First-principles data

With r2SCAN+rVV10, we obtain for triclinic Au3SbSe4 [P-1, no. 2] an average volume per atom of 24.5 Å^3/atom.
Calculations on 1T-NbTe2 [P-3m1] (no spin) with r2SCAN+rVV10 yield a volumetric mass density of 7.10 g/cm3, a cohesive energy of the solid of 4.44 eV per atom and a D(EF) of 0.659 per eV per atom. Measurements on NbTe2 (C2/m) find a density of 7.6 g/cm³.
Calculations on tetragonal V2NiCu [P4/nmm, no. 129] with r2SCAN meta-GGA yield an average volume per atom of 12.1 Å^3/atom.
With r2SCAN+rVV10, we obtain for the (100) surface of monoclinic C36N2S5 [C2, no. 5] an ionization energy of 4.89 eV.
Calculations on monoclinic ordered Na0.5Li1.5HgO2 [Pm, no. 6] with r2SCAN meta-GGA yield an average volume per atom of 14.2 Å^3/atom.
With r2SCAN meta-GGA, we obtain for hexagonal Ti3CrAl2N2 [P63/mmc, no. 194] a magnetization M of 0.00 μB per atom.
Calculations on Ti2Fe2Ir2GaGe [P-4m2] with r2SCAN meta-GGA yield a volumetric mass density of 11.27 g/cm3, an energy relative to the most stable decomposition products of 74 meV/atom, a cohesive energy of the solid of 5.51 eV per atom and a D(EF) of 0.33 per eV per atom.
Calculations on rhombohedral Zn2ScGaS5 [R3m, no. 160] with optB86b-vdW yield a magnetization M of 0.00 μB per atom.
Calculations on hexagonal HfW2 [P63/mmc, no. 194] (no spin) with r2SCAN meta-GGA yield a volumetric mass density of 16.60 g/cm3, a cohesive energy of the solid of 7.57 eV per atom and a D(EF) of 0.387 per eV per atom. When HfW2 (Fd-3m) is measured, the density is 16.8 g/cm³ (approximate).
With HSE06 hybrid DFT, we obtain for monoclinic K2C2N8·2H2O [P21/c, no. 14] a calculated Eg (direct) of 5.63 eV.
Calculations on orthorhombic SrCaLu2O5 [Cmc21, no. 36] with r2SCAN meta-GGA yield a formation enthalpy of -3.50 eV per atom.
Calculations on cubic Ti2MoMn [Fm-3m, no. 225] with DFT (PBEsol) yield an average volume per atom of 14.2 Å^3/atom.
With r2SCAN meta-GGA, we obtain for tetragonal Sr5O4 [I4/mmm, no. 139] a formation enthalpy of -2.38 eV per atom.
With r2SCAN meta-GGA, we obtain for Mn2ZnAs2 [Ibam] a shear modulus of elasticity of 24 GPa and a tensile modulus of 63 GPa.
Calculations on tetragonal gallium oxide (Ga2O3) [I4/m, no. 87] with r2SCAN meta-GGA yield an average volume per atom of 13.9 Å^3/atom. Measurements on Ga2O3 (C2/m) find a volume of 10.44 Å³/atom (273 K, diffraction).
With r2SCAN meta-GGA, we obtain for the (110) surface of InTi2Se4 [Fd-3m] a workfunction of 4.73 eV.
Calculations on orthorhombic Fe2Ga2Te5 [Cmcm, no. 63] with r2SCAN+rVV10 yield a volumetric mass density of 6.03 g/cm3, an energy relative to the most stable decomposition products of 70 meV/atom, a cohesive energy of the solid of 3.35 eV per atom and a D(EF) of 0.46 per eV per atom.
Calculations on orthorhombic BaZn4O5 [Pmn21, no. 31] with r2SCAN meta-GGA yield a volumetric mass density of 5.84 g/cm3, an energy relative to the most stable decomposition products of 96 meV/atom and a cohesive energy of the solid of 4.00 eV per atom.
With r2SCAN+U, we obtain for triclinic KSr2Ni2O6 [P-1, no. 2] a volumetric mass density of 4.99 g/cm3.
Calculations on monoclinic Sn4As2Se [C2/m, no. 12] with r2SCAN+rVV10 yield a calculated E_gap of 0.00 eV.
Calculations on rhombohedral MnFeSnSe3 [R3m, no. 160] with r2SCAN+rVV10 (remark: the magnetic order is undecided) yield a magnetization M of 0.00 μB per atom.
Calculations on triclinic Sb5B22N22H2Br7F2 [P1, no. 1] with r2SCAN+rVV10 yield a volumetric mass density of 3.37 g/cm3, an energy relative to the most stable decomposition products of 31 meV/atom and a cohesive energy of the solid of 5.82 eV per atom.
Calculations on orthorhombic Pd2Ir2S5 [Pna21, no. 33] with r2SCAN+rVV10 yield an average volume per atom of 17.0 Å^3/atom.
Calculations on orthorhombic tin nitride (Sn3N4) [Cmmm, no. 65] with r2SCAN+rVV10 yield a calculated E_gap of 0.00 eV. In the lab, Sn3N4 (γ, spinel, Fd-3m) shows a band gap of 1.55 eV.